Simulation summary

Compound, Symmetry, Case, Method, Remark, Result, experiment
Zr2SSe3, -, "sheet, on the lattice of Mo2SSe3", LDA, doubtful, E_vac − E_F 5.39 eV, -
Mn3Ba2LiO6, Fmmm, -, PBE+U, -, V/N 14.7 Å³ per atom, -
lithium indium oxide, P41212, -, HSE06@PBE, -, calculated lowest direct bandgap 3.196 eV, -
bismuth(III) selenide, -, 2D slab, PBE+D3(BJ), -, electron affinity 4.99 eV, -
AuK5CO, R3m, -, SevenNet-0 (machine-learned potential), -, elastic constant C11 -2.59 GPa; elastic constant C12 32.79 GPa; elastic constant C13 -0.16 GPa; elastic constant C33 -0.86 GPa; elastic constant C44 -0.06 GPa, -
potassium chloride, -, -, PBEsol, without LO-TO splitting, highest optical phonon frequency at Γ 139 1/cm, highest zone-centre phonon = 145.4 cm⁻¹
VSSe, P-6m2, -, r2SCAN, doubtful: it includes the strain energy of another functional's geometry, ΔH_f -0.91 eV/atom, -
Sn2NiPdAg4, P-4m2, applied [001]–[110] shear of +1.5%, SCAN, doubtful, electronic DOS g(E_F) 0.390 states/eV per atom, -
Rb2CoAs2O7, P-421m, -, r2SCAN, -, net magnetization 0.00 μB per atom, -
PdPt3Ge2Si2, Pm, "ε_[100] = -0.8%, uniaxial", r2SCAN, -, calculated E_g 0.00 eV, -
LaSi2TaO8, I-4m2, -, PBE, -, lattice parameter a 6.932 Å; lattice parameter c 6.031 Å; D_calc 5.776 g/cm³; nearest-neighbor distance averaged over all atoms 1.755 Å, -
SnAuLi2, F-43m, at 6 GPa, SCAN, -, DOS within ~0.2 eV of E_F 0.221 states/eV per atom; average band velocity magnitude at E_F 11.49 10⁵ m/s, -
α-titanium, P63/mmc, -, PBEsol, without LO-TO splitting, highest optical phonon frequency at Γ 197 1/cm, -
Th2In, I4/mcm, -, PBEsol, without LO-TO splitting, highest optical phonon frequency at Γ 169 1/cm, -
AlIn2As3, C222, -, PET-OMAD-S+D3(BJ) (machine-learned potential), -, V/N 25.5 Å³ per atom, -
InCo3N, Pm-3m, "ε_[111] = -1%, uniaxial", SevenNet-l3i5 (machine-learned potential), -, V/N 11.4 Å³ per atom, -
AlBP2, P-4m2, -, AM05, -, calculated E_g 0.59 eV, -
AlCu2Ag, P3m1, -, PBE, -, ΔH_f -0.08 eV/atom, -
NbN, Fm-3m, -, PBEsol, -, incompressibility 334 GPa, "bulk modulus = 292 GPa (single crystal, from measured single-crystal elastic constants)"
stannite copper cadmium tin selenide, -, -, HSE06, -, calculated E_g 0.59 eV, band gap = 0.96 eV
ordered Ta0.125Nb0.875C, Fmm2, cell parameters taken from TaNb7N8, PBE, -, DOS within ~0.4 eV of E_F 0.693 states/eV per atom, -
melilite-type MgSr2Ge2O7, -, "ε_[001] = +0.5%, uniaxial", PBEsol, -, electron band mass 0.40 m0, -
BiSbSe3, R3m, -, PET-MAD-S 1.6+D3(BJ) (machine-learned potential), -, polycrystalline shear modulus in the Voigt-Reuss-Hill approximation 20.81 GPa; Hill Young's modulus E_H 52.43 GPa; elastic constant C11 75.52 GPa; elastic constant C12 22.32 GPa; elastic constant C13 23.23 GPa; elastic constant C33 46.94 GPa, -
AlCaLiP2, Pmmm, -, PBE, -, V/N 23.7 Å³ per atom, -
CuNa2LiSe2, P-6m2, (0001) plane strained biaxially by -0.5%, SevenNet-l3i5 (machine-learned potential), -, total energy per atom referenced to zero strain 0.376 meV/atom; average in-plane stress (tensile positive) -0.604 GPa, -
Ti2Zr3HfN6, Cm, (001) plane strained biaxially by +1%, PET-OMat-S (machine-learned potential), -, V/N 11.4 Å³ per atom, -
GaFe3Mn3Ge, P4mm, -, r2SCAN, -, DOS within ~0.2 eV of E_F 0.652 states/eV per atom; spin polarisation near the Fermi level -63.07 %; largest on-site spin moment 2.995 Bohr magnetons, -
B2 cobalt aluminide, -, -, PBEsol, -, elastic constant C44 154.8 GPa; orientationally averaged unscreened plasma frequency 4.015 eV; directionally averaged resistivity–mean free path product 17.12 10⁻¹⁶ Ω m²; Poisson's ratio from the Hill-averaged bulk and shear moduli 0.246; v_L (polycrystal) 7.476 km s⁻¹; polycrystalline transverse sound velocity 4.341 km s⁻¹, -
Au4CuAl5, P-6m2, -, r2SCAN+rVV10, -, DOS within ~0.2 eV of E_F 0.359 states/eV per atom, -
PbHg3SeTe3, P4/mmm, -, SCAN, -, DOS within ~0.2 eV of E_F 0.465 states/eV per atom, -
Mn2CaPAs, P3m1, at 4 GPa, PBE, -, DOS within ~0.2 eV of E_F 0.510 states/eV per atom; largest on-site spin moment 3.076 Bohr magnetons, -
InGaAl2Se6, R3, -, SevenNet-l3i5 (machine-learned potential), -, elastic constant C44 7.88 GPa; Poisson's ratio from the Hill-averaged bulk and shear moduli 0.410; v_L (polycrystal) 3.692 km s⁻¹; polycrystalline transverse sound velocity 1.440 km s⁻¹; Debye temperature Θ_D from the average sound velocity 171.1 K, -